First-principles data

Ga5AsSb4 in Imm2
functional: PBE
lattice constant a: 4.338 Å
lattice constant b: 21.65 Å
lattice constant c: 6.108 Å
density: 5.271 g/cm³
mean distance to the nearest neighbour: 2.613 Å
shortest distance between two atoms: 2.506 Å

MgLa₄OS₆ in #186, neutral sulfur vacancy (3-fold site), 24-atom cell, from the pure elements
functional: rev-vdW-DF2
remark: doubtful: it includes the strain energy of another functional's geometry
formation energy: 4.49 eV

WMoSi4 in C2/m, (100) surface, 3.9 Å film
functional: LDA
surface energy: 2.68 J/m2

PtIr₃ in #194, (0001) surface plane, 6.7 Å film
functional: LDA
remark: doubtful: it includes the strain energy of another functional's geometry
surface energy: 2.37 J/m2

Mg₆Se₂STe₃ in #189
functional: PBE
remark: doubtful
mean electronic relative permittivity: 7.653
long-wavelength refractive index (mean over directions): 2.766

iron palladium (FePd) in #166
functional: SevenNet-l3i5 (machine-learned potential)
remark: without LO-TO splitting
highest zone-center phonon: 170 cm-1

MoWS₂Se₂ in #156, phosphorus at the selenium position (next to 3 W), 1 in 8
functional: PBEsol
calculated widest gap near the Fermi level: 0.453 eV
calculated gap between filled and empty levels: 0.000 eV
observed: MoWS2Se2 (alloy, P63/mmc): optical gap 1.74 eV (nanostructure, UV-Vis absorbance)

VZrC₂ in #123, under +1.5% of biaxial strain in the (001) plane
functional: r²SCAN
density of states within about 0.4 eV of the Fermi level: 0.445 states/eV per atom

W₂ZnCdO₈ in #3, neutral oxygen vacancy (site 4 of 4), 24-atom cell, from the pure elements
functional: LDA
remark: doubtful: it includes the strain energy of another functional's geometry
formation energy: 5.03 eV

PdRh in #166, (101̄1) surface plane, 7.0 Å film
functional: PBEsol
mean distance to the nearest neighbour: 2.617 Å
distance between the film's outermost nuclei: 6.294 Å
shortest distance between two atoms: 2.571 Å

MoSeTe in P-6m2, neutral Mo-on-Te antisite, 24-atom cell
functional: PBE
remark: doubtful
net spin moment of the cell: 0.251 μB
largest spin moment on one atom: 0.170 μB

ordered GaP₀.₅As₀.₅ in #156, neutral arsenic self-interstitial, 36-atom cell, from the pure elements
functional: PET-OMat-S (machine-learned potential)
formation energy: 3.27 eV

AgAsO₂ in #5
functional: PBE0@PBE
calculated band gap: 4.31 eV

scandium monogermanide (ScGe) in #63
functional: PBE
density of states within about 0.2 eV of the Fermi level: 0.516 states/eV per atom
mean Fermi velocity: 4.411 10⁵ m/s

orthorhombic nickel germanide, (100) surface plane, 10.8 Å film
functional: r²SCAN
calculated band gap: 0.00 eV

Sc₂GeHfO₇ in #8, (010) surface plane, 13.2 Å film
functional: r²SCAN+rVV10
ionization potential: 6.93 eV

orthorhombic tin monosulfide in #62
functional: GLLB-SC
calculated smallest direct gap: 1.782 eV
observed: smallest direct gap 1.39 eV (alpha-SnS, orthorhombic Pnma, single crystal, 27 K, spectroscopic ellipsometry)

ε-iron monosilicide, cobalt at the iron position, 25% Co
functional: TPSS
largest spin moment on one atom: 0.979 μB

ordered Zr₀.₅Ti₀.₅Si in #31, (100) surface plane, 7.4 Å film
functional: SevenNet-l3i5 (machine-learned potential)
surface energy: 1.81 J/m2

ZnMgSiO₄ in #74, copper at the zinc position, 1 in 4
functional: PBEsol
net spin moment of the cell: 0.998 μB
largest spin moment on one atom: 0.594 μB

ordered InP₀.₅As₀.₅ in #156
functional: HSE06
calculated widest gap near the Fermi level: 0.912 eV
calculated gap between filled and empty levels: 0.912 eV

titanium orthosilicate (TiSiO₄) in #65, (100) surface plane, 6.2 Å film
functional: PBEsol
surface energy: 0.58 J/m2

AlScIn₂As₄ in #156, (112̄0) surface plane, 6.3 Å film
functional: PBEsol
mean distance to the nearest neighbour: 2.541 Å
distance between the film's outermost nuclei: 4.798 Å
shortest distance between two atoms: 2.409 Å

Tl₂GeCl₃I₃ in #160
functional: r²SCAN
remark: doubtful: it includes the strain energy of another functional's geometry
formation energy: -0.81 eV/atom